Within r2SCAN, Au6BSn2 (space group #225) is found to have a volume per atom of 18.4 Å^3/atom. Ga5N3As2 (space group #160) was studied in HISS, where its volume per atom equals 15.1 Å^3/atom. Within rev-vdW-DF2, 2H-WS2 (space group #194) (+1.5% uniaxial strain along [11-20]) is found to have a volume per atom of 18.1 Å^3/atom. In the lab, unstrained WS2 (P63/mmc) shows a volume of 17.68 Å³/atom (diffraction). Nb2P3 (space group #187) was studied in r2SCAN, where its volume per atom equals 17.0 Å^3/atom. Within r2SCAN, NiAgCu3Al2 (space group #8) is found to have a volume per atom of 12.8 Å^3/atom. GaAl3P3As (space group Pm) was studied in HSE06, where its volume per atom equals 21.1 Å^3/atom. La2Pt4ZnAg3 (space group #21) was studied in r2SCAN, where its volume per atom equals 20.5 Å^3/atom. Within HSE06, Fe2RuCd3 (space group #123) is found to have a volume per atom of 17.0 Å^3/atom. Within HSE06, BeZn4Se2Te3 (space group Cm) is found to have a volume per atom of 25.2 Å^3/atom. Within PBEsol, delafossite ScCuO2 (space group R-3m) is found to have a volume per atom of 12.6 Å^3/atom. Experimentally, ScCuO2 (R-3m) has a volume of 12.75 Å³/atom (diffraction). Within PBEsol, gamma-Ca2SiO4 is found to have a volume per atom of 13.6 Å^3/atom. Experiment gives it a volume of 13.81 Å³/atom (diffraction). gamma-InSe (space group #160) (+2.4% biaxial strain in the (0001) plane) was studied in rev-vdW-DF2, where its volume per atom equals 30.7 Å^3/atom. Within r2SCAN, Cs2PoBr2Cl4 (space group #139) is found to have a volume per atom of 35.4 Å^3/atom. Within r2SCAN, ordered Mg0.5Cd0.5B2 (space group #47) is found to have a volume per atom of 10.3 Å^3/atom. Within rev-vdW-DF2, ordered GeS0.5Te0.5Se (space group #8) is found to have a volume per atom of 30.6 Å^3/atom. Within r2SCAN, ordered Ga0.6Al0.4As0.8Sb0.2 (space group #160) is found to have a volume per atom of 24.0 Å^3/atom. Zr2TiIr2In3 (space group #38) was studied in PBEsol, where its volume per atom equals 18.9 Å^3/atom. Within AM05, NaO3 (space group #4) (at 20 GPa) (remark: doubtful: the cell's symmetry or starting geometry may have kept it from a lower structure) is found to have a volume per atom of 9.2 Å^3/atom. In experiments on NaO3 (Imm2) at ambient pressure, the volume is 13.33 Å³/atom (diffraction). Ca3Ga3Si2TaO14 (space group #150) was studied in PBEsol, where its volume per atom equals 12.2 Å^3/atom. Measurements on it find a volume of 12.34 Å³/atom (293 K, diffraction). In3Se2 (space group #12) was studied in LDA, where its volume per atom equals 25.2 Å^3/atom. Within r2SCAN, K2CaH3F (space group Immm) (+1% biaxial strain in the (001) plane) is found to have a volume per atom of 19.6 Å^3/atom. MgPd2Ag (space group #123) was studied in SevenNet-0 (machine-learned potential) (remark: doubtful: it relaxed to a cell whose proportions differ from the given one's by over 8%), where its volume per atom equals 16.5 Å^3/atom. Al2PSb (space group P3m1) was studied in PBEsol, where its volume per atom equals 24.5 Å^3/atom. Within PET-OMat-S (machine-learned potential), SrCaAg3In (space group Cm) is found to have a volume per atom of 26.1 Å^3/atom. CrRu2Sn (space group #166) was studied in r2SCAN, where its volume per atom equals 14.8 Å^3/atom. Within LDA, Ga3As3Te4Se2 (space group #2) is found to have a volume per atom of 23.6 Å^3/atom. Within r2SCAN, PdAgO2 (space group #194) is found to have a volume per atom of 13.5 Å^3/atom. Sr5Bi2O2 (space group P4/mmm) was studied in r2SCAN0, where its volume per atom equals 28.7 Å^3/atom. Within MS-B86bl, TaMo2N3 (space group #155) is found to have a volume per atom of 10.3 Å^3/atom. Within rMS-RPBEl, MoN (space group #194) is found to have a volume per atom of 10.0 Å^3/atom. Measurements on MoN (P63mc) find a volume of 10.01 Å³/atom (diffraction). Ir2RhPt (space group #25) was studied in PBEsol, where its volume per atom equals 14.1 Å^3/atom. Within optB86b-vdW, NbIrCo (space group #194) (at 12 GPa) is found to have a volume per atom of 13.4 Å^3/atom.